DFT results

* C₂H₆O₆ (P2₁/c, #14), at 3 GPa: r²SCAN+D3(BJ) (remark: without LO-TO splitting) highest zone-center phonon frequency 3158 cm⁻¹ [experiment: C2H6O6 (P21/c) at ambient pressure: highest zone-centre phonon 3498 cm⁻¹ (295 K, polarized infrared reflectance)]
* chalcopyrite zinc germanium arsenide (I4̄2d, #122): HSE06 volume 22.7 Å³ per atom [experiment: volume 22.40 Å³/atom (diffraction)]
* boron oxide-I, started as P3121: PBEsol+D3(BJ) volume 8.5 Å³ per atom [experiment: volume 9.05 Å³/atom (diffraction)]
* PbIn2SnO6 (R-3), at 3 GPa: PBEsol mean electron effective mass 0.28 electron masses
* Mg₃Pt₄Al (I4/mmm, #139): r²SCAN+SOC density of states within about 0.2 eV of the Fermi level 0.200 states/eV per atom
* LaFeSe₃ (Pnma, #62), spins alternating (110) planes: HSE06 calculated band gap 0.97 eV
* Cu₂MnSnS₄ (copper manganese tin sulfide) (Fmm2, #42): HSE06 volume 20.8 Å³ per atom
* C10O10Mn2 (C2/c), on the lattice of C10O10Tc2: rVV10 calculated band gap 2.61 eV
* C4H6N2S2Sn (Pmmn), at 2 GPa: r²SCAN+D3(BJ) calculated smallest direct gap 3.994 eV
* SnSi₄C (Imm2, #44): r²SCAN density of states within about 0.2 eV of the Fermi level 0.112 states/eV per atom
* In4AuSb5 (R-3m): PET-MAD-S 1.6 (machine-learned potential) shear modulus (Hill average) 10.44 GPa, Young's modulus (Hill average) 29.23 GPa, elastic constant C11 64.03 GPa, elastic constant C12 44.68 GPa, elastic constant C13 39.13 GPa, elastic constant C33 64.01 GPa
* PbSi₄ (Imm2, #44): TPSS (remark: doubtful: it includes the strain energy of another functional's geometry) formation energy 0.27 eV per atom
* 8H-SiC (P63mc), -0.8% biaxial strain in the (11-20) plane: HSE06 lattice constant a 3.056 Å, lattice constant c 19.93 Å, density 3.287 g/cm³, mean distance to the nearest neighbour 1.870 Å, shortest distance from C to its first shell of neighbours 1.869 Å, longest distance from C to its first shell of neighbours 1.878 Å [experiment: unstrained SiC (8H, P63mc): a = 3.079, c = 20.147 Å (300 K); unstrained SiC (alpha, P63mc): density 3.15 g/cm³ (single crystal, whisker, from specific gravity)]
* double perovskite strontium copper tungstate: PBEsol calculated band gap 0.00 eV
* Sn₁₃C (Imm2, #44): PET-OMAD-S (machine-learned potential) volume 31.3 Å³ per atom
* B₄NPSb₂ (R3m, #160): PBEsol formation energy 0.43 eV per atom
* WMoCr2C2 (Pm): PBEsol formation energy -0.14 eV per atom
* NiRhCu₃ (Imm2, #44): SevenNet-l3i5 (machine-learned potential) volume 12.3 Å³ per atom
* ZnTe (zinc telluride) (P6₄22, #181), -3% biaxial strain in the (10-10) plane: AM05 volume 24.4 Å³ per atom [experiment: unstrained ZnTe (F-43m): volume 28.08 Å³/atom (diffraction)]
* beta-acetonitrile (C₂H₃N) (Cmc2₁, #36), +3% uniaxial strain along [010]: r²SCAN+D3(BJ) energy relative to the unstrained cell 0.454 meV/atom, uniaxial stress, positive in tension 0.498 GPa
* Bi₃O₄Br (P4/mmm, #123): PBEsol elastic constant C33 74.70 GPa, elastic constant C44 24.14 GPa, Poisson's ratio (Hill average) 0.279, longitudinal speed of sound in a polycrystal 3.558 km/s, transverse speed of sound in a polycrystal 1.969 km/s, elastic Debye temperature 250.2 K
* CaScAl6 (P4/mmm), +1.5% biaxial strain in the (001) plane: r²SCAN strain normal to the (001) plane -0.563 %
* C₆H₆IP (P2₁/m, #11), -2.4% uniaxial strain along [010], other dimensions held: HSE03 calculated band gap 3.35 eV
* Hf₃SnSe₇Te (P3m1, #156), +1.6% biaxial strain in the (0001) plane: r²SCAN+rVV10 calculated band gap 0.00 eV
* Ca₂NCl (calcium nitride chloride) (R3̄m, #166): LDA (remark: doubtful) hole mass (harmonic mean over directions) 2.325 m_e
* CoSnF₆ (I4/m, #87), spins alternating (101) planes: vdW-DF-cx (remark: doubtful: the cells may differ in a second way, such as a distortion that only some of them made, so their differences needn't come from the stated change) calculated band gap 0.17 eV
* AlBN₂ (P4̄m2, #115), +3% biaxial strain in the (110) plane, other dimensions held: PBEsol hole mass (harmonic mean over directions) 0.809 m_e, energy relative to the unstrained cell 26.77 meV/atom, mean in-plane stress, positive in tension 17.09 GPa
* PbCu₃S₂Se₂ (Fmm2, #42): SevenNet-l3i5 (machine-learned potential) volume 21.9 Å³ per atom
* Ru3Pt2Ag (Cm), +1% biaxial strain in the (001) plane: r²SCAN lattice constant a 14.50 Å, lattice constant b 2.752 Å, lattice constant c 4.765 Å, density 14.87 g/cm³, mean distance to the nearest neighbour 2.648 Å, shortest distance from Pt to its first shell of neighbours 2.618 Å
* ZrAu₃ (Pmmn, #59), +3% biaxial strain in the (010) plane, other dimensions held: r²SCAN density of states within about 0.2 eV of the Fermi level 0.529 states/eV per atom, energy relative to the unstrained cell 33.43 meV/atom, mean in-plane stress, positive in tension 9.030 GPa
* Fe₄Pt₆CoNi (P4/mmm, #123), at 4 GPa: EAM (force field) volume 12.6 Å³ per atom
* Mo2Ge3 (C2/m): PET-OMat-S (machine-learned potential) (remark: without LO-TO splitting) highest zone-center phonon frequency 247 cm⁻¹